Computed values

crystal; space group; method; V/N [A^3/atom]; measured
SrCa3Te4; Cmmm; r2SCAN meta-GGA; 33.8; -
LaNi2P2; I4/mmm; r2SCAN meta-GGA; 15.5; volume = 15.47 Å³/atom (diffraction)
CsLi5Bi2; P3m1; DFT (PBEsol); 27.8; -
Mg2ZnSTe2; Imm2; MS2; 28.0; -